With GW (G₀W₀@r2SCAN), we obtain for HfSSe (space group P3m1, No. 156) (at a pressure of 6 GPa) a calculated lowest direct band-gap energy E_dir of 1.871 eV. With r²SCAN, we obtain for BiSeO (space group I4/mmm, No. 139) (at a pressure of 2 GPa) a calculated lowest direct band-gap energy E_dir of 0.882 eV. Calculations on silicon(IV) oxide (space group C2, No. 5) (uniaxial strain ε = +0.75% along [100]) with HSE06 yield a calculated lowest direct band-gap energy E_dir of 7.517 eV. Measurements on unstrained SiO2 (P42/mnm) find an optical gap of 8.75 eV (single crystal, 290 K, optical absorption threshold). With GGA-PBEsol, we obtain for LiCa₄B₃N₆ (space group Im3̄m, No. 229) a calculated lowest direct band-gap energy E_dir of 3.016 eV. With HSEsol, we obtain for MgCdZnO₃ (space group P3̄m1, No. 164) a calculated lowest direct band-gap energy E_dir of 2.587 eV. Calculations on Ga3Al2N4P (space group Cm) with GGA-PBEsol yield a calculated lowest direct band-gap energy E_dir of 0.453 eV. Calculations on CuAlGe₂O₆ (space group R3, No. 146) (at a pressure of 8 GPa) with r²SCAN yield a calculated lowest direct band-gap energy E_dir of 0.728 eV. Calculations on Li3TaTe4 (space group P-43m) with HSE06 yield a calculated lowest direct band-gap energy E_dir of 2.796 eV. Calculations on Pb3Zn2Se5 (space group R3m) with HSE06 yield a calculated lowest direct band-gap energy E_dir of 1.322 eV. Calculations on AgCuZnSiSe₄ (space group I4̄, No. 82) (-1% isotropic strain within the (100) plane) with HSE12 yield a calculated lowest direct band-gap energy E_dir of 1.797 eV, an energy difference ΔE with respect to the unstrained lattice of 1.019 meV/atom and an average in-plane stress (tensile positive) of -0.719 GPa. With HSE06, we obtain for ZrSi2C3 (space group Imm2) (-1.5% uniaxial strain along [010]) a calculated lowest direct band-gap energy E_dir of 1.183 eV, an energy difference ΔE with respect to the unstrained lattice of 1.831 meV/atom and a uniaxial stress (+ tensile, − compressive) of -3.260 GPa. With DD-RSH-CAM, we obtain for KTlO (space group R3̄m, No. 166) a calculated lowest direct band-gap energy E_dir of 2.918 eV.